First-principles data

N substituting for O in BaH4O2Br2 (C2/c) (1 in 16) was studied in r²SCAN+D3(BJ), where its energy of substitution equals 4.34 eV.
Within PET-MAD-S 1.6 (machine-learned potential), Ti substituting for V in VIr3 (Pm-3m) (1 in 8) is found to have an energy of substitution of -1.19 eV.
Within HISS+SOC, neutral O in an interstitial position (O_i) in Al1 Ga3 In4 Sb8 (Cm) (cell size N_atoms = 32) is found to have a computed largest energy gap near the Fermi level of 0.345 eV and a computed gap between the highest occupied and lowest unoccupied levels of 0.345 eV.
Within DFT-HSE06, Pt at the vanadium position (Pt_V) in A15 V3Ir (1 of 24 replaced) is found to have a density of states N(E) averaged over approximately E_F ± 0.4 eV of 0.493 states/eV per atom.
A (010) film of MgSiPAs (about 8 Å thick ({110} on the underlying tetragonal axes), with Bi for the outermost As) was studied in DFT-HSE06, where its computed direct band gap equals 1.391 eV.
Within DFT-PBEsol, a L12 Fe3Ni(111) slab (8.0 Å slab) is found to have a surface energy per unit area of 2.58 J/m^2.
Within DFT-r2SCAN, neutral antisite Cu on the Pd sublattice (CuPd) (site 2 of 4) in Cu1 Pd9 Zr2 (P4/mmm) (24-atom cell, μ_i = μ_i(pure element)) is found to have an energy of formation of 0.64 eV.
Within DFT-HSE06, Br at the Cl position (BrCl) in a sheet of Cl4 Ga1 O1 Ta1 (1 of 16 replaced) is found to have an electron affinity of 4.72 eV.
Within MACE-MPA-0 (machine-learned potential), a neutral Te monovacancy (v_Te) (next to 1 V and 2 Zr) in a sheet of Te6 V1 Zr2 (27-atom cell, μ_i = μ_i(pure element)) is found to have an energy of formation of 1.47 eV.
Within DFT-r2SCAN, a La2 Si1 Zn1(010) slab (P21/m) (10.3 Å slab) is found to have a density of states N(E) averaged over approximately E_F ± 0.2 eV of 0.889 states/eV per atom.
Within DFT-PBEsol, a Cr1 Mo2 N4 W1(11-20) slab (P-6m2) (7.0 Å slab) is found to have a density of states N(E) averaged over approximately E_F ± 0.2 eV of 0.578 states/eV per atom.
Co1 Cu2 Ni1 (P3m1) was studied in MACE-MPA-0 (machine-learned potential), where its G_VRH equals 65.57 GPa, its E_Hill equals 173.0 GPa, its second-order elastic constant C11 equals 264.9 GPa, its second-order elastic constant C12 equals 132.5 GPa, its second-order elastic constant C13 equals 88.43 GPa and its second-order elastic constant C33 equals 291.0 GPa.
Within DFT-HSE06, Hf substituting for Zr (14-fold site) in Zr5Al2Sn (Fmmm) (1 in 20) is found to have an energy of substitution of 0.15 eV.
A (100)-cut slab of Au1 Cu1 Si2 Y1 (around 10 Å in thickness) was studied in DFT-r2SCAN, where its work function Φ equals 4.23 eV.
Within DFT-r2SCAN, the (010) surface of Ba4TeI4 (C2/m) (7.3 Å film) is found to have a work function Φ of 2.02 eV.
The (110) surface of Li2CaBr4 (C2/m) (12.1 Å film) was studied in DFT-r2SCAN, where its surface energy per unit area equals 0.26 J/m^2.
Within SCAN0, S4 Se2 Sn3 (P3m1) is found to have a computed largest energy gap near the Fermi level of 2.681 eV and a computed gap between the highest occupied and lowest unoccupied levels of 2.681 eV.
Within PET-OMAD-S (machine-learned potential), neutral antisite Zn on the Al sublattice (ZnAl) (5-fold site) in Al3 Ca2 Mg1 Zn4 (P-4m2) (30-atom cell, μ_i = μ_i(pure element)) is found to have an energy of formation of 0.03 eV.
Br at the S position (BrS) (site 2 of 3) in Ge1 S3 Sn1 (P21/c) (1 of 24 replaced) was studied in r²SCAN+rVV10, where its computed largest energy gap near the Fermi level equals 0.632 eV and its computed gap between the highest occupied and lowest unoccupied levels equals 0.632 eV. Experimentally, undoped Ge1 S3 Sn1 (P21/c) has a band gap of 2.23 eV.
A 2D slab of Hf1 Se6 Ti1 V1 (Cm) (1-layer slab) was studied in r²SCAN+SOC, where its work function Φ equals 5.79 eV.
Within DFT-PBEsol, a Cu2 La1 P2(100) slab (I4/mmm) (5.8 Å slab) is found to have a density of states N(E) averaged over approximately E_F ± 0.2 eV of 0.472 states/eV per atom.
The (110) surface of RbAlS2 (Ama2) (5.2 Å film) was studied in HSE12+SOC, where its electron affinity equals 2.08 eV.
a Bi1 C2 Y4 Zn1(11-20) slab (P-6m2) (7.2 Å slab) was studied in DFT-PBEsol, where its surface energy per unit area equals 1.00 J/m^2.
a Ba2 I1 Na1 O6(110) slab (Fm-3m) (11.7 Å slab) was studied in DFT-HSE06, where its computed E_g equals 4.08 eV.
FeRu3Al12 (Amm2) was studied in DFT (LDA) (remark: doubtful: it includes the strain energy of another functional's geometry), where its formation energy referenced to the P42/mnm phases of FeAl3 and RuAl3 equals 4.363 meV atom⁻¹.
A neutral Ge monovacancy (VGe) (next to 6 Ge, 2 Nb, 3 Si and 3 Ti) in Ge3 Nb1 Si1 Ti1 (C2) (cell size N_atoms = 36) was studied in DFT-PBEsol, where its density of states N(E) averaged over approximately E_F ± 0.4 eV equals 0.351 states/eV per atom.
A neutral C monovacancy (VC) (next to 1 C) in disilicon carbide (P2/m) (cell size N_atoms = 24) was studied in DFT-r2SCAN, where its maximum displacement of a host atom from its unrelaxed position equals 0.302 Å.
Within DFT-PBEsol, Bi at the Te position (BiTe) (site 2 of 3) in Cd2 Mg3 Te6 Zn1 (P-4m2) (1 of 24 replaced) (remark: doubtful) is found to have an energy of substitution of 2.14 eV.
Within DFT-PBEsol, Co4PtAl5 (P4/mmm) is found to have a second-order elastic constant C33 of 273.7 GPa, a second-order elastic constant C44 of 126.8 GPa, a Poisson's ratio (Hill) of 0.263, a longitudinal sound speed in the polycrystalline material of 6.587 km/s, a polycrystalline transverse sound velocity of 3.735 km/s and a θ_D^el of 542.1 K.
Neutral antisite Pd on the Ca sublattice (PdCa) in Ca2 Ge4 Ir3 Pd1 (P-4m2) (cell size N_atoms = 30) was studied in r²SCAN+SOC, where its density of states N(E) averaged over approximately E_F ± 0.4 eV equals 0.423 states/eV per atom.
Within optB88-vdW, a neutral Pd monovacancy (VPd) (site 6 of 7) in In5 Pd11 (P2/m) (cell size N_atoms = 32) is found to have a density of states N(E) averaged over approximately E_F ± 0.4 eV of 0.361 states/eV per atom.
a strontium selenate(001) slab (I41/a) (6.1 Å slab) was studied in MACE-MPA-0 (machine-learned potential), where its surface energy per unit area equals 0.44 J/m^2.